{"formula": "trigonal Si9C9F", "sg": "No. 156", "xc": "r²SCAN+rVV10", "mean atomic volume [Å^3/atom]": 10.5}
{"formula": "SbO(AsO4)", "sg": "Pnma", "xc": "r²SCAN+rVV10", "mean atomic volume [Å^3/atom]": 12.9, "measured": "SbO(AsO4) (P212121): volume = 14.04 Å³/atom (diffraction)"}